Computed values

Crystal, Symmetry, System, Theory, Result, experiment
Hf2ZrSe6, #164, +0.8% equibiaxial strain in (0001), PBE+D3(BJ), lattice constant a 3.752 Å; lattice constant c 18.14 Å; density 6.925 g/cm³; mean distance to the nearest neighbour 2.679 Å; shortest distance from Zr to its first shell of neighbours 2.688 Å; longest distance from Zr to its first shell of neighbours 2.688 Å, -
argutite (germanium oxide), -, under an applied pressure of 4 GPa, DFT (PBEsol), lattice constant a 4.398 Å; lattice constant c 2.877 Å; density 6.244 g/cm³; mean distance to the nearest neighbour 1.879 Å; mean distance from the Ge site to its 6 nearest neighbours 1.886 Å, "GeO2 (P42/mnm) at ambient pressure: a = 4.396 Å (298 K, X-ray powder diffraction); GeO2 (tetragonal, P42/mnm) at ambient pressure: density 6.239 g/cm³ (298 K)"
GaInO3, #155, uniaxial strain ∥ [0001]: -0.75%, r2SCAN meta-GGA, lattice constant a 5.290 Å; lattice constant c 13.83 Å; density 6.912 g/cm³; mean distance to the nearest neighbour 2.028 Å; shortest distance from In to its first shell of neighbours 2.089 Å; longest distance from In to its first shell of neighbours 2.276 Å, -
cubic PbHfO3, Pm-3m, -, DFT (PBE), lattice constant a 4.169 Å, -
laitakarite (Bi4Se3), -, -0.8% equibiaxial strain in (0001), PBE+D3(BJ), lattice constant a 4.242 Å; lattice constant c 39.91 Å; density 8.592 g/cm³; mean distance to the nearest neighbour 2.954 Å; shortest distance from Bi to its first shell of neighbours 2.892 Å; longest distance from Bi to its first shell of neighbours 3.416 Å, "unstrained Bi4Se3 (laitakarite type, R-3m): a = 4.27, c = 39.97 Å"
Ag2AuSn, #156, -, DFT (PBEsol), lattice constant a 3.029 Å; lattice constant c 9.469 Å; density 11.72 g/cm³; mean distance to the nearest neighbour 2.882 Å; shortest distance from Ag to its first shell of neighbours 2.829 Å; longest distance from Ag to its first shell of neighbours 3.081 Å, -
NiPdGe2, #31, -3% equibiaxial strain in (001), r2SCAN meta-GGA, lattice constant a 3.414 Å; lattice constant b 5.391 Å; lattice constant c 6.271 Å; density 8.931 g/cm³; mean distance to the nearest neighbour 2.403 Å; shortest distance from Ni to its first shell of neighbours 2.420 Å, -
TiSO5, #62, -, DFT (PBE), lattice constant a 11.21 Å; lattice constant b 5.310 Å; lattice constant c 6.656 Å; density 2.681 g/cm³; mean distance to the nearest neighbour 1.571 Å; shortest distance from Ti to its first shell of neighbours 1.797 Å, "a = 10.953, b = 5.152, c = 6.426 Å (298 K, diffraction, on the paper's own axes); TiSO5 (orthorhombic, Pmn21): density 2.96 g/cm³"